Calculated properties

## CaZnCdSeO6 (R3)
PBEsol results
remark: doubtful
hole conductivity effective mass (directional harmonic mean): 4.748 mₑ

## Hf4Pd3Au (Pm)
MACE-MPA-0 (machine-learned potential) results
volume: 19.0 Å^3/atom

## Te2SeSO8 (Cm), +0.5% uniaxial strain along [010]
PBEsol results
remark: doubtful
hole conductivity effective mass (directional harmonic mean): 2.737 mₑ

## Rh2RuAl4 (R3m), (0001)-plane biaxial strain: +1%
HSE06 results
computed band gap: 0.00 eV

## NpSO5, two-dimensional crystal, biaxially strained in plane by +3.6%
PBEsol results
highest spin moment of any atom: 0.771 Bohr magnetons
ΔE vs. the undeformed cell: 10.54 meV/atom
mean in-plane 2D stress (positive = tensile): 1.578 N/m

## Na2NiCl5 (I4mm)
r²SCAN results
ΔHf: -1.33 eV atom⁻¹

## V6RhGa (Pm-3), (110)-plane biaxial strain: -2.25%
PBEsol results
volume: 12.8 Å^3/atom

## AuAgCu2In (R3m)
WC results
density of states within about 0.2 eV of the Fermi energy: 0.325 states/eV per atom

## C2MgN2Se2 (P21/c), under 3 GPa
HSE06+D3 results
d_max from C to its first coordination shell: 1.162 angstrom
volumetric strain: -16.80 %

## alpha-PbO2-type stannic oxide (Pbcn), (100)-plane biaxial strain: -1.5%
HSE06 results
computed band gap: 3.19 eV
measured: SnO2 (Pbcn): band gap 3.74 eV (film, optical transmission)

## CsAuF4 (P4/mmm)
SevenNet-0 (machine-learned potential) results
ΔHf: -1.61 eV atom⁻¹

## copper metasilicate (CuSiO3) (Pmma), (001)-plane biaxial strain: -2.4%
PBE0 results
remark: not the ground state
computed band gap: 4.46 eV
measured: unstrained CuSiO3 (dehydrated dioptase, R-3): band gap 3.52 eV (powder, 300 K, UV-VIS reflectance)